Calculated properties

| crystal | symmetry | system | experiment | method | remark | result |
|---|---|---|---|---|---|---|
| InAlPAs (11$\bar{2}$0) | #160 | 4.1 Å thick | - | DFT-PBEsol | - | surface formation energy 0.58 J/m² |
| RbAlHf$_2$S$_6$ | #123 | - | - | SevenNet-l3i5+D3(BJ) (machine-learned potential) | - | volume 24.9 Å³ per atom |
| GaIn3As4 | R3m | (11-20) surface, 10.8 Å film | - | DFT-r2SCAN | - | ionization potential 5.12 eV |
| MoRu$_2$Ir$_2$Al$_4$ | #156 | - | - | DFT-PBEsol | - | average DOS within approximately ±0.4 eV of the Fermi level 0.729 states/eV per atom |
| ZrVSi | P4/nmm | (100) surface, 11.1 Å film | - | DFT-PBE | - | theoretical band gap 0.00 eV |
| CdAs$_2$ (cadmium diarsenide) | #98 | neutral arsenic-on-cadmium antisite defect (AsCd), supercell of 24 atoms | - | DFT-PBEsol | doubtful: the moment doesn't fit the electron count, so bands are partly filled on this k-mesh | cell spin magnetic moment 0.505 μB; highest spin moment of any atom 0.103 μB |
| alpha-arsenic | - | - | volume 21.52 Å³/atom (299 K, diffraction) | rev-vdW-DF2 | - | volume 21.9 Å³ per atom |
| SnGeBr$_2$I$_2$ | #10 | two-dimensional (2D) nanosheet, 3 layers thick | - | r2SCAN+rVV10 | - | theoretical band gap 1.85 eV |